At the MS-B86bl level, RuCu in Pm-3m shows a calculated VBM–CBM gap of 0.00 eV.
According to r2SCAN, Hg₂Mg₂S₃Te in P4mm (on the lattice of Hg2Cd2S3Te) has a calculated VBM–CBM gap of 0.00 eV.
At the HSE06 level, CsGeO in I4/mmm shows an electronic DOS in a window of about ±0.2 eV centered on the Fermi energy of 0.187 states/eV per atom.
At the r2SCAN level, Ge₅Si₄C in Imm2 (-0.5% biaxial strain in the (001) plane) shows a V/N of 18.9 Å³ per atom.
At the mBEEF level, NiTiO₃ (nickel titanate) in R32 (remark: not the ground state) shows a maximum atom-resolved spin moment of 1.640 Bohr magnetons. As measured, NiTiO3 (R-3) has an ordered moment of 2.3 μB (for Ni, neutron diffraction).
According to r2SCAN, In2GeS4 in I-4m2 (at 2 GPa) has a relative volume change of -3.003 %.
According to PBEsol, zircon lutetium orthovanadate (-1% uniaxial strain along [110]) (remark: doubtful) has an orientationally averaged effective hole mass (harmonic average) of 6.778 m_0.
At the PBEsol level, Sc₂FeAl₄Sn₂ in I4/mmm shows an elastic constant C33 of 181.9 GPa, an elastic constant C44 of 21.48 GPa, a polycrystalline Poisson's ratio ν (Hill average) of 0.301, a speed of sound (longitudinal, polycrystalline) of 5.455 km/s, a shear sound speed (polycrystalline) of 2.911 km/s and a Debye temperature derived from elastic moduli of 365.9 K.
At the PBEsol level, Zn2SSe in Pm shows an enthalpy of formation of -0.73 eV atom⁻¹.
At the r2SCAN level, N in Immm (at 1.5 GPa) (remark: doubtful) shows an orientationally averaged effective hole mass (harmonic average) of 4.199 m_0.
At the PET-MAD-S 1.6 (machine-learned potential) level, PdSi₂ in I4/mmm (remark: doubtful: it relaxed to a cell whose proportions differ from the given one's by over 8%) shows a relative energy E_rel (reference: C2/m structure) of 178.7 meV per atom.
According to r2SCAN, Sr₄Zn₈SnGeSi₆ in I-42m (at 2.5 GPa) has an electronic DOS in a window of about ±0.4 eV centered on the Fermi energy of 0.163 states/eV per atom.
According to HSE06+D3, C10H8I2N2Pt in C2/c (at 0.5 GPa) has a V/N of 12.7 Å³ per atom. In experiments on C10H8I2N2Pt (C2/c) at ambient pressure, the volume is 13.24 Å³/atom (295 K, diffraction).
According to HSE06, Mg2Hg4Se4TeS in Cm has a calculated minimum vertical band gap of 0.909 eV and an orientationally averaged effective hole mass (harmonic average) of 0.237 m_0.
According to PBEsol+DMFT, La4RhAg2In in R-3m (+1% biaxial strain in the (0001) plane) has a max. long-lived d moment (PM state) of 0.028 Bohr magnetons, a highest instantaneous on-site magnetic moment of the d electrons of 1.202 Bohr magnetons and an effective mass enhancement of 1.008.
According to HSE06+D3(BJ), HfTi₂S₄Se₂ in P-3m1 (on the lattice of HfZr2S4Se2) has a calculated minimum vertical band gap of 1.076 eV and a median photon energy hν for optical transitions of 3.528 eV.
According to r2SCAN, RuAlO₃ in R-3 has a V/N of 9.6 Å³ per atom.
At the r2SCAN+D4 level, La2Cu2AlInGa4 in Pmm2 (+1.5% biaxial strain in the (100) plane) shows an electronic DOS in a window of about ±0.2 eV centered on the Fermi energy of 0.271 states/eV per atom.
According to PET-OMat-S (machine-learned potential), Na₂GeMoN₄ in I-4 has a Voigt–Reuss–Hill shear modulus of 43.51 GPa, a Young's modulus E in the Hill approximation of 110.2 GPa, an elastic constant C11 of 138.1 GPa, an elastic constant C12 of 34.99 GPa, an elastic constant C13 of 62.86 GPa and an elastic constant C33 of 108.2 GPa.
At the HSE06+D3(BJ) level, ZrTe₂ (zirconium ditelluride) in P6₃mc (+2.4% uniaxial strain along [11-20]) shows a calculated VBM–CBM gap of 0.00 eV.
At the PBEsol level, LuS₂ in P2₁/c shows a crystal density of 7.208 g/cm3, a mean NN distance of 2.520 Å, an a of 7.690 Å, a unit-cell edge length b of 3.764 Å, a c of 7.612 Å and a lattice parameter β (conventional cell) of 90.04 degrees.
At the r2SCAN level, RuRh₈ in I4/mmm (+2% biaxial strain in the (001) plane, other dimensions held) shows a mean NN distance of 2.695 Å, a shortest bond length from Rh to its first coordination sphere of 2.686 Å and a maximum first-shell Rh–neighbour separation r_max of 2.779 Å.
At the PBEsol level, In₃AlP₄ in R-3m shows a V/N of 19.2 Å³ per atom.
According to HSE06+D3(BJ), C12H12Br2Cl2CuN2 in P-1 has a V/N of 12.0 Å³ per atom. When it is measured, the volume is 12.40 Å³/atom (111 K, diffraction).